DFT results

PBE run on hexagonal Dy₃Ni₇B₂ (dysprosium nickel boride) [P6₃/mmc] finished: lattice constant a = 5.068 Å, lattice constant c = 14.27 Å; vs expt.: a = 5.078 Å (298 K)
BLYP+U run on monoclinic Bi1 Cl1 Mn1 S2 [C2/m], +3% biaxial (001) strain at constant perpendicular cell length (remark: doubtful) finished: hole mass (harmonic mean over directions) = 0.718 m_e
PBE+D3(BJ) run on trigonal Mo1 S1 Se3 W1 [P3m1], -1.6% [112̄0] uniaxial strain finished: energy relative to the unstrained cell = 3.235 meV/atom, uniaxial stress, positive in tension = -3.340 GPa
MS2 run on cubic GeSe finished: volume = 22 Å³/atom; vs expt.: GeSe (Pnma): volume = 22.57 Å³/atom (diffraction)
PBEsol run on rock-salt LaP [Fm-3m] finished: bulk modulus = 78 GPa; vs expt.: bulk modulus = 67 GPa
vdW-DF2 run on hexagonal Ag₃Sb (silver antimonide) [P6̄m2], +2% biaxial (0001) strain at constant perpendicular cell length finished: energy relative to the unstrained cell = 5.918 meV/atom, mean in-plane stress, positive in tension = 1.851 GPa
GFN1-xTB (tight binding) run on SnGeSi8C10 [Pm], +3.6% shear strain between [001] and [010] finished: hole mass (harmonic mean over directions) = 1.348 m_e, energy relative to the unstrained cell = 4.756 meV/atom, shear stress = 3.660 GPa
PBEsol run on orthorhombic RuCo₂PtSi₈ (ruthenium cobalt platinum silicide) [Pmmm] finished: lowest optical phonon at the zone centre (negative if imaginary) = 80.15 cm⁻¹
LDA run on cubic NaLiSe (sodium lithium selenide) [F4̄3m], -2.25% (001) biaxial strain finished: mean electron mass = 0.25 m_e
PBEsol run on hexagonal HfV₄C₃ (hafnium vanadium carbide) [P6₃/mmc], +1% [0001] uniaxial strain finished: density of states within about 0.4 eV of the Fermi level = 0.685 states/eV per atom, energy relative to the unstrained cell = 1.096 meV/atom, uniaxial stress, positive in tension = 3.201 GPa
PBEsol run on tetragonal CsSi (cesium silicide) [I4₁/acd], +2.25% (100) biaxial strain finished: volume = 37 Å³/atom; vs expt.: unstrained CsSi (P-43n): volume = 38.53 Å³/atom (293 K, diffraction)
PET-MAD-S 1.6 (machine-learned potential) run on triclinic CuHfF₆ (copper hafnium fluoride) [P1̄] (remark: doubtful) finished: volume = 14 Å³/atom
HSE06@PBE run on MgGeO₃ ilmenite finished: calculated smallest direct gap = 5.459 eV; vs expt.: MgGeO3 (Pbca): optical gap = 5.68 eV (polycrystal, 295 K, diffuse reflectance)
PBE run on tetragonal AgIn₃ intermetallic [P4/mmm] finished: mean Fermi velocity = 9.742 10⁵ m/s, Drude plasma energy (mean over directions) = 8.011 eV, Drude plasma energy (in the basal plane) = 8.486 eV, Drude plasma energy (along c) = 6.962 eV, resistivity times mean free path, ρλ (mean over directions) = 9.751 10⁻¹⁶ Ω m², resistivity times mean free path, ρλ (in the basal plane) = 8.897 10⁻¹⁶ Ω m²
PBEsol run on ZrN [P63/mmc], -1.5% biaxial strain in the (0001) plane (remark: doubtful) finished: mean Fermi velocity = 4.919 10⁵ m/s
PBEsol run on orthorhombic FeNiB₂ (iron nickel boride) [Pmn2₁], +1% (001) biaxial strain (remark: doubtful) finished: density of states within about 0.2 eV of the Fermi level = 0.299 states/eV per atom
HSE06@PBE run on GaAlN2 [P3m1], +1.5% uniaxial strain along [0001] finished: calculated smallest direct gap = 3.684 eV
PET-MAD-S 1.6 (machine-learned potential) run on Zn2Bi [I41/amd] finished: lowest optical phonon at the zone centre (negative if imaginary) = 23.77 cm⁻¹
mBJ run on monoclinic O8 Si1 Sn3 [P2] (remark: doubtful) finished: hole mass (harmonic mean over directions) = 2.908 m_e
PBEsol run on trigonal TiNbV₂N₄ (titanium niobium vanadium nitride) [P3m1], -3% (0001) biaxial strain finished: calculated band gap = 0.0 eV
LDA run on In6Se5S [Cm] (remark: doubtful: it includes the strain energy of another functional's geometry) finished: energy of formation = -0.5 eV/atom
PET-OMat-S (machine-learned potential) run on cubic SrSnO₃ [Pm3̄m] finished: volume = 14 Å³/atom; vs expt.: SrSnO3 (Pnma): volume = 13.07 Å³/atom (diffraction)
MACE-MPA-0+D3(BJ) (machine-learned potential) run on trigonal YLaAl₂O₆ (yttrium lanthanum aluminum oxide) [P3̄m1] finished: elastic constant C44 = 117.4 GPa, Poisson's ratio (Hill average) = 0.352, longitudinal speed of sound in a polycrystal = 6.672 km/s, transverse speed of sound in a polycrystal = 3.192 km/s, elastic Debye temperature = 459.0 K
rev-vdW-DF2 run on trigonal MoS₂ (molybdenum sulfide) [P3̄m1], in the MoSe₂ lattice finished: calculated band gap = 0.0 eV